Computed values

NiSi3P4 (I-42m), (001)-plane biaxial strain: +2% / GW (G0W0 from PBE) / computed band gap 0.4 eV
Nb2Si2CN (P4mm) / DFT-PBE / computed band gap 0.0 eV
alpha-Sn / DFT-PBE / computed band gap 0.0 eV; vs observed: band gap = 0.0 eV (α, 0 K)
ZnSe (P63/mmc) / rSCAN / computed band gap 0.0 eV; vs observed: ZnSe (F-43m): band gap = 2.7 eV (p-type)
Ca3NSb (Pm-3m), -0.8% uniaxial strain along [001] / DFT-HSE06 / computed band gap 1.1 eV
defect chalcopyrite HgGa2S4 / HSE06@PBE / computed band gap 2.7 eV; vs observed: band gap = 2.84 eV (300 K, same data interpreted as direct gap, unpolarized, optical measurements)
zinc-blende AlP, (001)-plane biaxial strain: +2%, cell clamped out of plane / DFT-PBEsol / computed band gap 1.4 eV; vs observed: unstrained AlP (zincblende, F-43m): band gap = 2.52 eV (300 K, indirect)
zircon-type LuVO4 (I41/amd) / DFT-HSE06 / computed band gap 4.4 eV; vs observed: band gap = 3.8 eV (single crystal)
AlBPSb (P3m1) / DFT (LDA) / computed band gap 0.7 eV
ordered In0.5Al0.5N (R3m), constrained to the GaAlN2 lattice / HSE06@PBE / computed band gap 2.6 eV; vs observed: In0.5Al0.5N (alloy, wurtzite, P63mc): optical gap = 2.56 eV (film, sputtered on sapphire, degenerate n-type 10^20-10^21 cm-3, Burstein-Moss shifted)
Ni3Y2S2 (R-3m) / DFT-PBE / computed band gap 0.0 eV
KTaO3 (Pm-3m), (001)-plane biaxial strain: -3.6%, cell clamped out of plane / DFT-PBEsol / computed band gap 2.2 eV; vs observed: unstrained KTaO3 (Pm-3m): band gap = 3.5 eV (powder, diffuse reflectance)
wurtzite ZnO (P63mc), uniaxially strained by +2% along [0001], zero transverse strain / GW (G0W0 from PBE) / computed band gap 1.7 eV; vs observed: unstrained ZnO (wurtzite, P63mc): band gap = 3.4 eV (300 K)
w-AlN, (0001)-plane biaxial strain: +2%, cell clamped out of plane / DFT-HSE06 / computed band gap 5.0 eV; vs observed: unstrained AlN (wurtzite, P63mc): band gap = 6.23 eV
AgCuRu (P3m1), constrained to the AgCuAl lattice / DFT-PBEsol / computed band gap 0.0 eV
3C-SiC (F-43m), uniaxially strained by +4.5% along [111], zero transverse strain / DFT (LDA) / computed band gap 1.2 eV; vs observed: unstrained SiC (3C, F-43m): band gap = 2.2 eV (298 K)
Pd2AgSn (P-6m2), constrained to the Au2AgSn lattice / DFT-PBEsol / computed band gap 0.0 eV
ZnGeN2 (R-3m) / PBE0@PBE / computed band gap 2.5 eV; vs observed: ZnGeN2 (Pna21): band gap = 3.4 eV (vapor-liquid-solid grown, photoluminescence)
Ga2AlP2Sb (Cm), on the lattice of Ga2AlP2As / rSCAN / computed band gap 0.9 eV
LiF (Fm-3m), at 1.5 GPa / PBE+D3(BJ) / computed band gap 9.5 eV; vs observed: LiF (Fm-3m) at ambient pressure: band gap = 13.6 eV (direct)
rock-salt CaTe, (001)-plane biaxial strain: -1% / GW (G0W0 from PBE) / computed band gap 2.7 eV; vs observed: unstrained CaTe (Fm-3m): optical gap = 4.1 eV
rock-salt KBr (Fm-3m) / GW (G0W0 from LDA) / computed band gap 7.0 eV; vs observed: band gap = 7.6 eV
rock-salt MgO, (001)-plane biaxial strain: +2.4%, cell clamped out of plane / HSE06@PBE / computed band gap 6.0 eV; vs observed: unstrained MgO (Fm-3m): band gap = 7.8 eV (direct)
w-BN (P63mc), +1.5% shear strain between [11-20] and [0001] / DFT-HSE06 / computed band gap 6.5 eV; vs observed: unstrained BN (hexagonal, P63/mmc): band gap = 5.97 eV (bulk)